First-principles data

Calculations on KHAs2O6 (C2) with HSE06 yield a calculated band gap of 4.7 eV.

Calculations on Cr3OsO8 (C2/m) with r²SCAN yield a calculated band gap of 0.0 eV.

Calculations on CrRbBrCl2 (Ibam, #72) with r2SCAN+U+rVV10 yield a density of 3.70 g/cm³ and a states at Fermi level of 0.085 per eV per atom.

With r²SCAN, we obtain for the La-Ni-Cd-Sn compound La6NiCdSn (Immm, #71) a volume of 32 Å³ per atom.

With r²SCAN, we obtain for BeNaAsO4 (Pc, #7) a net magnetic moment of 0.0 μB per atom.

Calculations on Tl3MoCl5 (thallium molybdenum chloride) (Pc, #7) with r2SCAN+U+rVV10 yield a formation energy of -1.1 eV per atom.

With r2SCAN+rVV10, we obtain for Li2PrSb2 (P4/nmm) a formation energy of -0.9 eV per atom.

Calculations on YLaPS (I41md, #109) with r²SCAN yield a volume of 24 Å³ per atom.

With r2SCAN+U, we obtain for hexagonal InFeO3 a density of 6.14 g/cm³ and an energy above competing phases of 12 meV/atom.

With r2SCAN+rVV10, we obtain for PtRh2O4 (R-3m) a net magnetic moment of 0.0 μB per atom.

Calculations on Li2PtO3 (lithium platinum oxide) (C2/m, #12) with HSE06 yield a calculated band gap of 3.8 eV. As measured, Li2PtO3 (C2/m) has a band gap of 2.3 eV (UV-visible reflectance).

Calculations on the Yb-Ni-Ga compound YbNiGa2 (Cmcm, #63) with r²SCAN yield a volume of 17 Å³ per atom.